1. LiBGeO4 in No. 82, at p = 3 GPa: rev-vdW-DF2 mean atomic volume 9.9 Å³ per atom; vs expt.: LiBGeO4 (I-4) at ambient pressure: volume = 9.99 Å³/atom (diffraction)
2. γ-CuTi-type AgTi: revPBE mean atomic volume 18.0 Å³ per atom; vs expt.: AgTi (P4/mmm): volume = 17.17 Å³/atom (diffraction)
3. ZnCdS2 in No. 115: LDA electron effective mass m* 0.13 mₑ
4. tetragonal BaO2 in I4/mmm: r2SCAN calculated minimum direct band gap 2.742 eV
5. barium aluminum tantalate in No. 225: PBEsol (remark: without LO-TO splitting) highest phonon wavenumber at q = 0 (without LO–TO splitting) 782 cm^-1
6. Ag4Sc in No. 87: PBEsol bulk modulus K 113 GPa
7. fluorite-type SrCl2 in Fm-3m, +1% biaxial strain in the (110) plane, other dimensions held: PBE+D3(BJ) calculated bandgap energy 5.12 eV; vs expt.: unstrained SrCl2 (Fm-3m): band gap = 7.5 eV (Cl K and L2)
8. low-temperature Ir2LaSi2: LDA DOS near EF (about ±0.2 eV) 0.389 states/eV per atom
9. wurtzite aluminum nitride in No. 186, at p = 4 GPa: PBEsol (remark: without LO-TO splitting) highest phonon wavenumber at q = 0 (without LO–TO splitting) 733 cm^-1; vs expt.: AlN (F-43m): highest zone-centre phonon = 646 cm⁻¹ (film, infrared spectroscopic ellipsometry)
10. VMoN2 in Imm2: r2SCAN heat of formation -0.91 eV atom⁻¹
11. 2H-SiGe, biaxially strained by -1.6% in the (0001) plane: PBE harmonic average of the effective mass of holes over crystal directions 0.184 mₑ
12. half-Heusler PtHfGe, +2.4% [001] uniaxial strain: PBEsol D_calc 12.90 g/cc, mean nearest-neighbour (NN) spacing 2.653 Å, min. Pt–1NN distance 2.653 Å, distance from Pt to its farthest first-shell neighbor 2.653 Å, average strain perpendicular to the loading direction -0.869 %
13. alpha-tin in No. 227, biaxially strained by -1% in the (001) plane: PBEsol bulk modulus K 45 GPa; vs expt.: unstrained Sn (α (diamond cubic), Fd-3m): bulk modulus = 42.6 GPa
14. boron subphosphide in No. 166, biaxially strained by +1.2% in the (0001) plane: vdW-DF-C09 harmonic average of the effective mass of holes over crystal directions 0.725 mₑ
15. CuYAs2 in No. 129: PET-OMAD-S (machine-learned potential) mean atomic volume 18.1 Å³ per atom; vs expt.: volume = 18.67 Å³/atom (293 K, diffraction)
16. TiB2 in P6/mmm, on the lattice of ZrB2: r2SCAN c-axis resistivity scaling figure of merit (ρ0λ) 26.16 10⁻¹⁶ Ω m²
17. B2NAs in No. 115, +3% [110] uniaxial strain: PBEsol (remark: without LO-TO splitting) highest phonon wavenumber at q = 0 (without LO–TO splitting) 819 cm^-1
18. δ-titanium nitride, -1% [111] uniaxial strain: PBEsol mean atomic volume 9.2 Å³ per atom; vs expt.: unstrained TiN (Fm-3m): volume = 9.49 Å³/atom (diffraction)
19. ZrC2 in No. 191, with the lattice vectors of ZrB2: r2SCAN mean nearest-neighbour (NN) spacing 2.069 Å, mean distance between the carbon site and the 3 closest atoms 1.829 Å
20. antifluorite rubidium sulfide in No. 225, at p = 6 GPa: PET-MAD-S 1.6+D3(BJ) (machine-learned potential) mean atomic volume 31.0 Å³ per atom; vs expt.: Rb2S (Fm-3m) at ambient pressure: volume = 37.31 Å³/atom (diffraction)
21. L10 titanium aluminide, at p = 8 GPa: PBE product of resistivity and electron mean free path in the ab plane 7.649 10⁻¹⁶ Ω m², c-axis resistivity scaling figure of merit (ρ0λ) 9.844 10⁻¹⁶ Ω m²
22. TaZr2C3 in No. 164: r2SCAN mean atomic volume 12.3 Å³ per atom
23. WVC2 in R3m: MACE-MPA-0 (machine-learned potential) elastic modulus C44 27.40 GPa, VRH Poisson's ratio 0.424, aggregate compressional wave velocity VP 5.096 km/s, shear sound speed (polycrystalline) 1.852 km/s, elastic Debye temperature θD 275.4 K
24. zincblende cadmium telluride in No. 216, biaxially strained by -1% in the (001) plane: PET-MAD-S 1.6 (machine-learned potential) softest optical mode frequency at q = 0 (negative if unstable) 134.3 cm^-1